[PBEsol] TiMoAl (P63/mmc) (remark: without LO-TO splitting): highest phonon wavenumber at q = 0 (without LO–TO splitting) = 390 cm⁻¹
[r2SCAN] scheelite-type lutetium arsenate, in the unit cell of LuVO4 (remark: without LO-TO splitting): highest phonon wavenumber at q = 0 (without LO–TO splitting) = 815 cm⁻¹; vs expt.: unstrained LuAsO4 (I41/amd): highest zone-centre phonon 905 cm⁻¹ (polarised Raman)
[r2SCAN] cubic ScCo2Sn (#225), +3% (001) biaxial strain, out-of-plane dimension fixed (remark: without LO-TO splitting): highest phonon wavenumber at q = 0 (without LO–TO splitting) = 253 cm⁻¹
[SevenNet-0 (machine-learned potential)] K3Cd2Cl7 (I4/mmm), on the lattice of Rb3Cd2Cl7 (remark: without LO-TO splitting): highest phonon wavenumber at q = 0 (without LO–TO splitting) = 205 cm⁻¹
[BEEF-vdW] rhombohedral CdLaLuSiO6 (#146) (remark: without LO-TO splitting): highest phonon wavenumber at q = 0 (without LO–TO splitting) = 680 cm⁻¹
[r2SCAN] orthorhombic aluminium phosphate (#65) (remark: without LO-TO splitting): highest phonon wavenumber at q = 0 (without LO–TO splitting) = 935 cm⁻¹
[LDA] IrPtAl2 (Fm-3m) (remark: without LO-TO splitting): highest phonon wavenumber at q = 0 (without LO–TO splitting) = 327 cm⁻¹
[r2SCAN] LaHSe2 (P21/m) (remark: without LO-TO splitting): highest phonon wavenumber at q = 0 (without LO–TO splitting) = 2393 cm⁻¹
[r2SCAN] tetragonal TbFe2B2 (#139) (remark: doubtful: it relaxed to a cell whose proportions differ from the given one's by over 8%; without LO-TO splitting): highest phonon wavenumber at q = 0 (without LO–TO splitting) = 536 cm⁻¹
[PBEsol] monoclinic Pb7Sn3 (#12), in the unit cell of In7Sn3 (remark: without LO-TO splitting): highest phonon wavenumber at q = 0 (without LO–TO splitting) = 110 cm⁻¹
[r2SCAN] Li3Lu2ScPt3Si3 (Imm2) (remark: without LO-TO splitting): highest phonon wavenumber at q = 0 (without LO–TO splitting) = 405 cm⁻¹
[HSE06] Hf2RuN3 (Immm) (remark: without LO-TO splitting): highest phonon wavenumber at q = 0 (without LO–TO splitting) = 644 cm⁻¹